According to r2SCAN, Co6AlGa in P4/mmm (+0.75% biaxial strain in the (110) plane) has a density of states N(E) averaged over approximately EF ± 0.2 eV of 0.607 states/eV per atom, a degree of spin polarisation around EF of -46.87 % and a maximum local spin moment of 1.767 μ_B. According to PBEsol, cubic MnTiF6 (manganese hexafluorotitanate) in Fm-3m, cubic (biaxially strained by -1.5% in the (111) plane, cell otherwise fixed) has an average nearest-neighbor distance ⟨dNN⟩ of 1.889 Å, a minimum first-shell distance around Mn of 2.046 Å and a first-shell Mn bond distance (max.) of 2.046 Å. According to r²SCAN+D3(BJ), C6H14N2O10 in P-1 has a compression modulus of 20 GPa. At the rSCAN level, rhombohedral AgF2H in R-3m, rhombohedral ((0001) in-plane biaxial strain of -1%) (remark: doubtful) shows a hole effective mass (harmonic mean over directions) of 6.356 m_0. According to r2SCAN, hexagonal barium arsenide (Ba5As3) in P63/mcm, hexagonal ((0001) in-plane biaxial strain of +3%) (remark: doubtful) has a strain energy Es of 14.51 meV per atom. According to r2SCAN, orthorhombic yttrium scandium gallium nitride (YScGaN3) in Imm2, orthorhombic (at a pressure of 7.5 GPa) has a hole effective mass (harmonic mean over directions) of 0.502 m_0. According to PBEsol, tetragonal manganese germanide (MnGe2) in P4/mmm, tetragonal (AFM, alternating (001) planes) has an a-axis length of 2.846 Å, a lattice parameter c of 5.351 Å, a density ρ of 7.670 g/cm3 and an average nearest-neighbor distance ⟨dNN⟩ of 2.470 Å. According to PBEsol, orthorhombic Ta-V-Ir-Co compound TaV3Ir2Co4 in Pmn21, orthorhombic has a theoretical band gap of 0.00 eV. According to PBEsol, tetragonal titanium manganese germanide (TiMn5Ge2) in P-4m2, tetragonal (at a pressure of 12 GPa) has a total magnetic moment per atom of 0.16 μB per atom. At the QSGW level, chalcopyrite magnesium silicon phosphide (ε = -4.5% along [110], all other strain components zero) shows a theoretical smallest direct gap of 2.198 eV. In the lab, unstrained MgSiP2 (chalcopyrite, I-42d) shows a band gap of 2.34 eV (UV-vis-NIR transmittance). At the vdW-DF3-opt1 level, monoclinic As3N5 in C2/c, monoclinic shows a hole effective mass (harmonic mean over directions) of 0.987 m_0. At the rSCAN level, tetragonal cadmium rhodium cobalt carbide (CdRhCo2C) in P4/mmm, tetragonal shows a total magnetic moment per atom of 0.55 μB per atom. At the PET-OMat-S (machine-learned potential) level, chalcopyrite ZnSiP2 in I-42d (-0.8% biaxial strain in the (110) plane) shows a strain energy Es of 1.380 meV per atom and a half-trace of the in-plane stress tensor (compression negative) of -1.475 GPa. At the r2SCAN level, orthorhombic Mn-Co-Ni compound Mn3Co2Ni7 in Pmmm, orthorhombic (at a pressure of 12 GPa) shows a total magnetic moment per atom of 1.49 μB per atom. At the PBEsol+D3(BJ) level, a 2D sheet of Sn2GeSe6 (isotropic in-plane strain of +0.5%) shows a theoretical band gap of 0.33 eV. According to MACE-MPA-0 (machine-learned potential), tetragonal mercury zinc telluride (HgZn6Te7) in I-4m2, tetragonal has a lowest zone-centre optic mode frequency (negative when imaginary) of 24.48 1/cm. According to r2SCAN, K2Ga2IBr5 in P1 has a volume of 34.8 Å³ per atom. According to r2SCAN, hexagonal Mn-Os-Ga compound MnOs6Ga in P-6m2, hexagonal has a ΔHf of 0.24 eV/atom. At the MACE-MPA-0 (machine-learned potential) level, FeCo3Pd in Imm2 shows a Hill shear modulus of 64.66 GPa, a Young's modulus (Voigt–Reuss–Hill average) of 170.9 GPa, an isotropic Poisson ratio (VRH) of 0.321, a vL (polycrystal) of 5.161 km/s, a speed of sound (shear waves, polycrystal) of 2.649 km/s and an elastic Debye temperature θD of 383.5 K. At the LDA level, trigonal scandium indium aluminum nitride (ScInAl2N4) in P3m1, trigonal shows a mean electronic dielectric constant ε∞ of 5.918 and a polarization-averaged long-wavelength refractive index of 2.433. According to HSE06, Fr2CuF5 in P4/mmm (remark: doubtful) has a theoretical band gap of 2.07 eV. According to RS-DDH, HgPbZn2S3Se in Cm has a theoretical band gap of 2.15 eV. At the HSE06+D3 level, C2H6O2S in Cmcm shows an effective mass of electrons of 0.64 m_0. At the SCAN0 level, Cs2BaSrTe2F2 in P4mm (at 4.5 GPa) shows a theoretical band gap of 2.60 eV.